DFT results

HgSiO3 (C2/m, No. 12); PBEsol (remark: doubtful: it includes the strain energy of another functional's geometry); formation energy per atom: -1.67 eV/atom
C40 VSi2; PBEsol; lattice parameter a: 4.526 Å; cell parameter along the c axis: 6.319 Å; density: 4.760 g/cm^3; mean nearest-neighbour distance: 2.472 Å; vs observed: a = 4.57, c = 6.37 Å (experimental value quoted from Chu et al. 1996), density = 4.71 g/cm³ (CrSi2 type, X-ray density)
TaBiSe4 (Cmmm, No. 65); MACE-MPA-0 (machine-learned potential); lowest optical phonon frequency at Γ (imaginary shown as negative): -59.82 1/cm
ScSbSe2Te (R3m, No. 160); SevenNet-0+D3(BJ) (machine-learned potential) (remark: without LO-TO splitting); highest phonon wavenumber at q = 0 (without LO–TO splitting): 237 1/cm
Ru11Ni (Pmm2); RPBE; volume per atom: 13.8 A^3/atom
Cu2CrPr3 (I4_1/amd, No. 141); PBE; volume per atom: 23.7 A^3/atom
BaIn2Si2 (P4mm); PBEsol (remark: doubtful); density of electronic states g(E) within roughly 0.2 eV on either side of the Fermi level: 0.174 states/eV per atom
ordered MoS0.5Se1.5, sheet, +1.5% biaxial strain in its plane; PBEsol; lowest optical phonon frequency at Γ (imaginary shown as negative): 112.0 1/cm
NiCo2PdSi8 (C2/m, No. 12); PBEsol; volume per atom: 13.3 A^3/atom
ordered In0.5Ga0.5Sb (Pmmn, No. 59), at 4 GPa; PBEsol; calculated bandgap energy: 0.00 eV; vs observed: In0.5Ga0.5Sb (alloy, F-43m) at ambient pressure: band gap = 0.34 eV
Pb3Mg (Pm-3m, No. 221); MACE-MPA-0 (machine-learned potential); vL (polycrystal): 2.416 km s⁻¹; transverse wave speed cT in a polycrystalline solid: 1.043 km s⁻¹; Debye characteristic temperature from elastic data: 113.8 K
Co5SbO12 (C2/m); PBE+D3(BJ); lattice parameter a: 4.988 Å; b lattice parameter: 8.639 Å; cell parameter along the c axis: 8.996 Å; density: 5.304 g/cm^3; mean nearest-neighbour distance: 1.897 Å; β angle of the conventional unit cell: 100.7 deg